Computed values

When a neutral vacant Al site (next to 2 As and 2 P) in Al2PAs (C2) (supercell of 36 atoms) is calculated with DFT-LDA (remark: doubtful: the cell, or its vacuum, may be too small for this result), the net spin magnetisation per cell is 0.951 μ_B and the maximum atom-resolved spin moment is 0.201 μ_B.
When neutral antisite Ge on the Ti sublattice (11-fold site) in Ti5Ge2Sb (I4/mcm) (supercell size: 32 atoms, reference: pure elements) is calculated with r²SCAN+D3(BJ)-ATM, the energy of formation is 1.94 eV.
When Rh3PrB2 (P6/mmm) is calculated with SevenNet-l3i5 (machine-learned potential), the cell volume per atom is 13.8 Å³/atom. Measurements on it find a volume of 13.37 Å³/atom (diffraction).
We ran Stillinger-Weber (force field) on HgCd5Se6 (P31m) and found that its Debye temperature from elastic constants is 237.0 K.
We ran r2SCAN meta-GGA on Pd2Pt5Fe5 (100) (C2/m) (film thickness 18.1 Å) and found that its net magnetization is 1.52 μB per atom.
When a (100)-cut slab of SnAg2 (thickness of about 7 Å, with substitution of the outermost Sn by Bi) is calculated with HISS (remark: doubtful), the DOS near EF (about ±0.2 eV) is 0.170 states/eV per atom.
When InAl7B2N4As6 (Pm) is calculated with SevenNet-0 (machine-learned potential) (remark: doubtful: it relaxed to a cell whose proportions differ from the given one's by over 8%), the transverse acoustic velocity vT in polycrystalline form is 2.198 km s⁻¹ and the Debye temperature from elastic constants is 287.7 K.
When the (11-20) surface of Lu2O2Se (P63/mmc) (3.7 Å film) is calculated with r2SCAN meta-GGA, the ionization potential (IP) is 6.05 eV.
When IrLaAs2 (11-20) (R-3m) (film thickness 8.1 Å) is calculated with r2SCAN meta-GGA, the mean distance to the closest neighbouring atom is 2.579 Å, the slab thickness between the outermost nuclei is 6.374 Å and the minimum atomic pair distance r_min is 2.406 Å.
When VTiC (I-42d) is calculated with r2SCAN meta-GGA, the cell volume per atom is 12.0 Å³/atom.
When PdPt2Si4 (11-20) (R-3m) (film thickness 9.6 Å) is calculated with HSE06 hybrid DFT, the DOS near EF (about ±0.2 eV) is 0.230 states/eV per atom.
When a neutral In self-interstitial in AlGa4In3Sb8 (Pm) (supercell size: 32 atoms, reference: pure elements) is calculated with HSE06 hybrid DFT (remark: doubtful: it includes the strain energy of another functional's geometry), the energy of formation is 2.65 eV.
We ran r²SCAN+D3(BJ) on Bi substituting for Mg (site 2 of 2) in Mg3V2O8 (Cmce) (1 in 6) and found that its substitutional energy is 6.04 eV.
We ran r2SCAN meta-GGA on a neutral Zn vacancy in a sheet of YZnPS (32-atom cell) and found that its vertical distance between the top and bottom atoms is 9.437 Å, its mean radial displacement of the defect's first coordination shell (positive outward) is -0.027 Å and its maximum atomic displacement in the host lattice is 0.134 Å.
When a freestanding sheet of GeSe (germanium(II) selenide) (R-3m) (4 layers thick) is calculated with r²SCAN+rVV10, the electron affinity (EA) is 4.04 eV. In experiments on GeSe (Pnma), the electron affinity is 4.27 eV (ionisation energy less the band gap).
When AlAgZr (11-20) (P63/mmc) (film thickness 9.1 Å) is calculated with MS0, the DOS near EF (about ±0.2 eV) is 0.965 states/eV per atom.
We ran r2SCAN meta-GGA on Pt6Rh2Ru (001) (C2/m) (film thickness 7.8 Å) and found that its surface energy γ is 2.48 J/m2.
When Cr2V (010) (Cmcm) (film thickness 18.2 Å) is calculated with r2SCAN meta-GGA, the mean distance to the closest neighbouring atom is 2.421 Å, the slab thickness between the outermost nuclei is 16.28 Å and the minimum atomic pair distance r_min is 2.336 Å.
When NaLi3Cu2As2 (Pm) is calculated with PET-MAD-S 1.6 (machine-learned potential), the transverse acoustic velocity vT in polycrystalline form is 2.349 km s⁻¹ and the Debye temperature from elastic constants is 301.8 K.
When a P-for-S substitution in FeLiCsS2 (Cmme) (1 of 12 replaced) is calculated with r2SCAN meta-GGA, the unit-cell parameter a is 5.624 Å, the lattice constant b is 14.18 Å, the c-axis lattice parameter is 5.863 Å, the average distance from the impurity site to the 4 nearest atoms is 2.410 Å and the volume change per atom is 0.100 %.
We ran HSE06 hybrid DFT on PtLaAs (I41md) (remark: doubtful: it includes the strain energy of another functional's geometry) and found that its heat of formation is -1.53 eV/atom.
We ran r2SCAN meta-GGA on Sc3Co2Zn (P4/mmm) and found that its unit-cell parameter a is 3.116 Å, its c-axis lattice parameter is 9.974 Å, its calculated density is 5.456 g cm⁻³, its mean distance to the closest neighbouring atom is 2.721 Å and its minimum atomic pair distance r_min is 2.679 Å.
When a neutral vacant Si site (next to 1 Ge, 5 Mo and 3 Ti) in Mo5Ti5Ge3Si3 (Cm) (supercell of 32 atoms) is calculated with r2SCAN meta-GGA, the DOS near EF (about ±0.4 eV) is 0.527 states/eV per atom.
When a neutral N interstitial defect in CoIr2Mn (P4/mmm) (supercell of 32 atoms) is calculated with r2SCAN meta-GGA, the DOS near EF (about ±0.4 eV) is 0.944 states/eV per atom, the degree of spin polarisation around EF is 12.15 %, the net spin magnetisation per cell is 42.35 μ_B and the maximum atom-resolved spin moment is 3.414 μ_B.
When Cr2Sc2CSi2 (C2/m) is calculated with SevenNet-0 (machine-learned potential), the heat of formation is -0.60 eV/atom.
When Co2Y7Te2 (Imm2) is calculated with MACE-MPA-0 (machine-learned potential), the cell volume per atom is 26.4 Å³/atom.
When Cr2Ti2CN3 (11-20) (R-3m) (film thickness 7.4 Å) is calculated with DFT (PBEsol) (remark: doubtful), the DOS near EF (about ±0.2 eV) is 0.557 states/eV per atom, the degree of spin polarisation around EF is 9.16 % and the maximum atom-resolved spin moment is 1.293 μ_B.
When Pd2Ta3 (I4/mmm) is calculated with v2-sregTM, the computed energy gap is 0.00 eV.
We ran HSE06 hybrid DFT on In2IrO6 (P42/mnm) (remark: doubtful: it includes the strain energy of another functional's geometry) and found that its heat of formation is -1.05 eV/atom.
When Al2GaN2P (P3m1) is calculated with HSE06 hybrid DFT (remark: doubtful: it includes the strain energy of another functional's geometry), the heat of formation is -0.62 eV/atom.
When AlCr3Mn2S8 (R-3m) is calculated with r2SCAN meta-GGA, the unit-cell parameter a is 7.149 Å and the c-axis lattice parameter is 17.46 Å.
We ran MACE-MPA-0 (machine-learned potential) on a neutral vacant Zr site in TaZr3Hf3N8 (R-3m) (supercell size: 30 atoms, reference: pure elements) and found that its energy of formation is 2.56 eV.